DFT-PBEsol run on Ta2Nb3VN6 (space group P3m1), +1% uniaxial strain parallel to [1-100] finished: unit-cell edge length a = 2.923 Å, lattice parameter c = 16.92 Å, theoretical density = 10.36 g cm⁻³, mean NN distance = 2.182 Å, minimum first-shell distance around N = 2.114 Å, longest center-to-vertex distance in the N coordination polyhedron = 2.222 Å
DFT-PBE run on Lu8CoIn3 (space group P63mc) finished: unit-cell edge length a = 10.14 Å, lattice parameter c = 6.870 Å; vs experiment: a = 10.117, c = 6.798 Å (X-ray powder diffraction)
DFT-PBE run on zinc sulphate (space group F-43m) finished: unit-cell edge length a = 7.859 Å, theoretical density = 2.209 g cm⁻³, mean NN distance = 1.550 Å, minimum first-shell distance around O = 1.474 Å, longest center-to-vertex distance in the O coordination polyhedron = 1.474 Å; vs experiment: ZnSO4 (orthorhombic, Pnma): density 3.8 g/cm³ (298 K)
DFT-PBEsol run on Ag3Cl2F (space group I4/mmm) finished: unit-cell edge length a = 3.789 Å, lattice parameter c = 15.35 Å, theoretical density = 6.232 g cm⁻³, mean NN distance = 2.425 Å
DFT-PBEsol run on ScTeCl, sheet finished: unit-cell edge length a = 3.861 Å, mean NN distance = 2.707 Å, thickness between the outermost atoms = 3.144 Å, minimum first-shell distance around Te = 2.795 Å, longest center-to-vertex distance in the Te coordination polyhedron = 2.795 Å
PBE+D3(BJ) run on HfZrSnSe6 (space group P3m1) finished: unit-cell edge length a = 3.764 Å, lattice parameter c = 18.21 Å, theoretical density = 6.407 g cm⁻³, mean NN distance = 2.692 Å
DFT-PBEsol run on Ga3AlN2P2 (space group Cm) finished: unit-cell edge length a = 11.58 Å, length of lattice vector b = 3.507 Å, lattice parameter c = 6.104 Å, theoretical density = 4.444 g cm⁻³, mean NN distance = 2.042 Å, ∠(a, c) of the conventional cell = 100.4 degrees
DFT-PBE run on V6GeSi (space group Pm-3) finished: unit-cell edge length a = 4.733 Å, theoretical density = 6.366 g cm⁻³, mean NN distance = 2.389 Å, minimum first-shell distance around V = 2.303 Å, longest center-to-vertex distance in the V coordination polyhedron = 2.898 Å
DFT (r2SCAN) run on BaPbPBr (space group Pmm2) finished: unit-cell edge length a = 4.264 Å, length of lattice vector b = 5.275 Å, lattice parameter c = 7.950 Å, theoretical density = 4.229 g cm⁻³, mean NN distance = 2.915 Å
DFT-PBEsol run on PtNiGeSi (space group Pmn21), -1.5% uniaxial strain along [010] finished: unit-cell edge length a = 3.543 Å, length of lattice vector b = 5.427 Å, lattice parameter c = 5.846 Å, theoretical density = 10.47 g cm⁻³, mean NN distance = 2.400 Å, minimum first-shell distance around Ni = 2.381 Å
DFT-PBEsol run on costibite CoSbS (space group Pmn21), -2% biaxial strain in the (100) plane finished: unit-cell edge length a = 3.639 Å, length of lattice vector b = 4.692 Å, lattice parameter c = 5.640 Å, theoretical density = 7.339 g cm⁻³, mean NN distance = 2.280 Å, minimum first-shell distance around Sb = 2.422 Å; vs experiment: CoSbS (Pmn21): a = 3.608, b = 4.873, c = 5.852 Å (diffraction, on the paper's own axes); unstrained CoSbS (costibite, Pmn21): density 6.89 g/cm³ (calculated from cell, X-ray)
DFT-PBEsol run on RhCo (space group Pm) finished: unit-cell edge length a = 4.480 Å, length of lattice vector b = 2.607 Å, lattice parameter c = 6.252 Å, theoretical density = 11.04 g cm⁻³, mean NN distance = 2.498 Å, ∠(a, c) of the conventional cell = 90.47 degrees